DFT results

Task: estimate the DFT-PBEsol result for Ti2WB2 (100) [No. 127] (9.0 Å film).
Answer: work function Φ 3.92 eV

Q: What does DFT-PBEsol give for substitutional Cu in hcp Ru (under +1.6% of biaxial strain in the (0001) plane, 6.25% Cu)?
A: The density of electronic states g(E) within roughly 0.4 eV on either side of the Fermi level is 0.932 states/eV per atom.

Task: estimate the mBEEF result for ZrNbFe3Co [No. 160] (remark: not the ground state; doubtful).
Answer: largest single-site spin moment (m_max) 1.915 μB

Q: What does DFT-r2SCAN give for a neutral Mo vacancy defect (site 4 of 4) in Nb2Mo3 [No. 123] (40-atom cell, Mo-rich)?
A: The formation enthalpy is 3.17 eV.

Q: What does DFT-r2SCAN give for a neutral H vacancy in BaMgBiH [P3m1] (32-atom cell, from the pure elements)?
A: The formation enthalpy is 1.04 eV.

Q: What does DFT-PBEsol give for a neutral Cr vacancy defect (3-fold site) in Cr5B2Ge [No. 140] (32-atom cell)?
A: The density of electronic states g(E) within roughly 0.4 eV on either side of the Fermi level is 0.921 states/eV per atom.

Q: What does r²SCAN+rVV10 give for Y2RuNi [No. 225]?
A: The volume per atom is 19.1 Å^3/atom.

Experimentally, unstrained La2O2S (P-3m1) has a = 4.052 Å (powder XRD).
Task: estimate the DFT-PBEsol result for hexagonal La2O2S [No. 164] (under +3% of biaxial strain in the (0001) plane).
Answer: unit-cell edge length a 4.141 Å and lattice constant c 6.683 Å

Task: estimate the DFT-r2SCAN result for V5Pd7 [No. 12].
Answer: volume per atom 14.0 Å^3/atom

Q: What does DFT-r2SCAN give for a neutral native Ta interstitial in TlTaF6 [No. 166] (24-atom cell)?
A: The computed maximum bandgap in the neighbourhood of the Fermi energy is 2.159 eV and the computed energy gap between occupied and unoccupied states is 0.936 eV.

Task: estimate the SevenNet-l3i5 (machine-learned potential) result for a neutral Co vacancy defect in TiWCoPt [No. 47] (32-atom cell, from the pure elements) (remark: doubtful: it relaxed to a cell whose proportions differ from the given one's by over 8%).
Answer: formation enthalpy 1.45 eV

Q: What does r²SCAN+D3(BJ) give for a 2D slab of Sn2PtS6 [No. 12] (1 layer)?
A: The ionization energy is 6.61 eV.

Task: estimate the DFT-HSE06 result for a neutral Y vacancy defect in MgYCu4 [No. 216] (24-atom cell).
Answer: density of electronic states g(E) within roughly 0.4 eV on either side of the Fermi level 0.416 states/eV per atom

Task: estimate the DFT-HSE06 result for Cd5S2Se2Te (010) [No. 8] (6.4 Å film).
Answer: ionization energy 6.17 eV

Q: What does r²SCAN+D3(BJ) give for Cs2PbCl6 (10-10) [No. 164] (18.9 Å film)?
A: The E_vac − E_CBM is 4.78 eV.

Q: What does DFT-HSE06 give for Ta2Mo9 (001) [No. 2] (13.6 Å film)?
A: The density of electronic states g(E) within roughly 0.2 eV on either side of the Fermi level is 0.573 states/eV per atom.

Task: estimate the PET-MAD-S 1.6+D3(BJ) (machine-learned potential) result for KNa3Cu4S4 [No. 12].
Answer: S-wave velocity of the polycrystalline material 2.929 km/s and Debye characteristic temperature from elastic data 368.2 K

Task: estimate the PET-OMat-S (machine-learned potential) result for Li incorporated on the Cu sublattice in Ca2Pt3Cu [No. 166] (1 in 4).
Answer: ΔE_sub -0.23 eV

Q: What does DFT-r2SCAN give for the (101) surface of Z phase (NbCrN) (5.5 Å film)?
A: The density of electronic states g(E) within roughly 0.2 eV on either side of the Fermi level is 0.611 states/eV per atom.

Task: estimate the DFT (LDA) result for S incorporated on the P sublattice (next to 1 Al and 3 In) in InAl3P2As2 [No. 156] (1 in 18) (remark: doubtful).
Answer: total spin moment ms of the cell 0.375 μB and largest single-site spin moment (m_max) 0.007 μB

Task: estimate the DFT-r2SCAN result for MnCu6Ga [Amm2].
Answer: density of electronic states g(E) within roughly 0.4 eV on either side of the Fermi level 0.333 states/eV per atom and largest single-site spin moment (m_max) 4.049 μB

Q: What does r²SCAN+rVV10 give for the (110) surface of MnNiN2 [I-42d] (4.5 Å film)?
A: The specific surface energy is 1.79 J m-2.

Task: estimate the DFT-PBEsol result for Nb6FeRh [No. 200].
Answer: density of electronic states g(E) within roughly 0.4 eV on either side of the Fermi level 0.868 states/eV per atom

Q: What does DFT-PBEsol give for a neutral P vacancy defect (site 3 of 8) in In3GaAl4P8 [No. 156] (48-atom cell, from the pure elements) (remark: doubtful)?
A: The formation enthalpy is 2.34 eV.